Calculated properties

Zr2MoPd in Fm-3m / r²SCAN / mass density 8.70 g cm⁻³ / ΔE vs. competing phases 66 meV/atom / DOS(EF) 0.40 per eV per atom
perovskite BaZrS₃ in No. 62 / r²SCAN, of the electrons alone, at long wavelengths / refractive index 2.869 / birefringence 0.022
KSrGeF7 in C2 / r²SCAN / mean atomic volume 15.5 Å3/atom
Hg₂SnSe₄ in No. 7 / HSE / enthalpy of formation -0.35 eV per atom
CdSe in Fm-3m / r²SCAN / mass density 6.92 g cm⁻³ / ΔE vs. competing phases 104 meV/atom / cohesive energy 2.46 eV per atom; vs experiment: CdSe (P63mc): cohesive energy 108.8 kcal/mol, or 2.359 eV per atom (atomization energy per formula unit); CdSe (hexagonal, P63mc): density 5.655 g/cm³ (single crystal, 298 K)
LaTiTaO6 in P312 / PBEsol, harmonic / PBEsol frequency of the lowest zone-center optical mode (imaginary given as negative) -15 cm⁻¹ / GGA-PBEsol frequency of the top Gamma-point phonon excluding the LO shift 743 cm⁻¹ / min ωph(q) over cell-doubling q (PBEsol, < 0 if imaginary) -10 cm⁻¹ / PBEsol frequency of the most unstable phonon mode (negative, or 0 if no mode is unstable) -15 cm⁻¹ / PBEsol highest phonon frequency ω_max 751 cm⁻¹
PdBi₂ in No. 225 / linear response in PBEsol / electron-phonon mass enhancement parameter λ 0.28; vs experiment: PdBi2 (alpha, monoclinic centrosymmetric, C2/m): electron–phonon coupling constant 0.54 (single crystal, by McMillan's formula, heat capacity with McMillan analysis)
CsLuCdTe₃ in No. 63 / r²SCAN / ε(0) 12.4
BaTc₄P₂ in No. 65 / r²SCAN / enthalpy of formation -0.61 eV per atom
GeAsTe₄I₃ in No. 156 / r²SCAN+D4 / smallest separation ΔE_min to the next band for near-edge hole states 0.32 eV / hole effective mass in the lightest direction 1.40 m_0 / maximum eigenvalue of the hole effective-mass tensor 40.46 m_0 / VB1–VB2 splitting at the VBM 0.35 eV / mean conduction-band effective mass parallel to the layers 0.26 m_0
CaPdH in No. 123 / r²SCAN / mean atomic volume 15.2 Å3/atom
Sn₂TeBr₂ in No. 164 / r²SCAN+rVV10 / net magnetic moment μ 0.00 Bohr magnetons per atom
BaZnIn₃ in No. 107 / isotropic Eliashberg theory in PBEsol / isotropic Migdal–Eliashberg critical temperature 0.2 K
CdSeO₃ in No. 148 / HSE / calculated minimum direct band gap 4.38 eV
SrHgSiS₄ in No. 40 / r²SCAN / mean atomic volume 24.4 Å3/atom
Ti₂NbIn in No. 225 / r²SCAN / mean atomic volume 18.1 Å3/atom
Ca₂TiSi₃O₁₀ in No. 2 / r²SCAN (remark: without LO-TO splitting) / top zone-centre optical mode 1008 cm⁻¹
BaLu₂S₄ in No. 10 / HSE / calculated band gap 2.33 eV
Al₆B₁₉O₃₀N₅ in No. 160 / r²SCAN / position of the strongest infrared absorption line in the range 770 to 1250 cm⁻¹ 926 cm⁻¹ / strongest IR line intensity at 770–1250 cm⁻¹ normalized to the sum over the entire spectrum 14 % / maximum IR mode intensity (770–1250 cm⁻¹) 8210 km/mol per formula unit / volume-normalized sum of IR mode intensities from 770 to 1250 cm⁻¹ 105.98 km/mol per Å³
Cs₂TeSe₂ in No. 36 / DD-RSH-CAM with spin-orbit coupling / calculated band gap 2.06 eV
Pt₃Sb in No. 139 / r²SCAN / mass density 17.42 g cm⁻³ / DOS(EF) 0.14 per eV per atom
GeBr₂ in No. 58 / optB86b-vdW / enthalpy of formation -0.54 eV per atom
KAs₄O₆I in No. 191 / r²SCAN+rVV10 / mass density 4.29 g cm⁻³ / ΔE vs. competing phases -38 meV/atom / cohesive energy 4.05 eV per atom
MgAl₂O₄ spinel / r²SCAN / mass density 3.58 g cm⁻³ / ΔE vs. competing phases -41 meV/atom / cohesive energy 6.15 eV per atom; vs experiment: density 3.55 g/cm³ (spinel, given as specific gravity), cohesive energy 6.101 eV per atom
TbSc₄S₅ in No. 166 / r²SCAN / clean-limit coherence length (r2SCAN) 519 nm / London magnetic penetration depth of the defect-free crystal from r2SCAN 67 nm / r2SCAN product λ⟨ω²⟩ of EPC constant and mean square phonon frequency 258 meV² / ω_log (r2SCAN) 20.5 meV
Li₃MgPd₂Ge₂ in No. 115 / r²SCAN, for the best-conducting or the mean polarisation / lowest plasmon energy for the electric field along the most conductive direction or averaged over directions 2.52 eV
ZnGeTeO₆ in No. 149 / GGA-PBE / valence-band DOS effective mass 12.354 m_0 / VB1–VB2 splitting at the VBM 0.45 eV
KC2N2I in C2/m / HSE / calculated minimum direct band gap 6.01 eV
BaPbMo2O8 in I-4 / DD-r²SCANH with spin-orbit coupling / Eg^dir − Eg (DD-r2SCANH) 0.35 eV
InPaO4 in R-3m / HSE / calculated minimum direct band gap 4.64 eV / calculated SOC-corrected band gap 4.37 eV
BrF₃ in No. 19 / r²SCAN+rVV10 / strongest Raman mode frequency 619 cm⁻¹ / Raman scattering efficiency of the strongest peak above 50 cm⁻¹ 498.3 10⁻⁹ per cm and steradian / total Raman efficiency S_tot for shifts above 50 cm⁻¹ without LO lines 1664.4 10⁻⁹ per cm and steradian / Raman peak area ratio A_strongest/A_total for non-LO modes above 50 cm⁻¹ 30 % / maximum phonon frequency ω_max at the Gamma point (no NAC) 623 cm⁻¹
Tl₂SnF₄ in No. 42 / vdW-DF-cx / enthalpy of formation -1.93 eV per atom